Calculated properties

Calculations on titanium dioxide in P3$_{2}$21, trigonal with mBJ yield a computed minimum direct band gap of 4.406 eV. In experiments on TiO2 (anatase, I41/amd), the smallest direct gap is 3.98 eV (experiment quoted from earlier work). With r2SCAN+D3(BJ)-ATM, we obtain for wurtzite cadmium sulfide a computed minimum direct band gap of 1.661 eV. Experiment gives it a band gap of 2.5 eV. With r2SCAN+D3(BJ), we obtain for wurtzite indium arsenide in P6$_{3}$mc, hexagonal a computed minimum direct band gap of 0.221 eV. Experimentally, InAs (wurtzite, P63mc) has a band gap of 0.44 eV (nanostructure, 300 K, polarized photocurrent spectroscopy). Calculations on a 2D sheet of GeSb$_{2}$SeTe$_{3}$ (biaxial in-plane strain ε = +1.5%) with DFT (PBEsol) (remark: doubtful: the gap is so narrow that the bands may be crossed or inverted) yield a computed minimum direct band gap of 0.379 eV.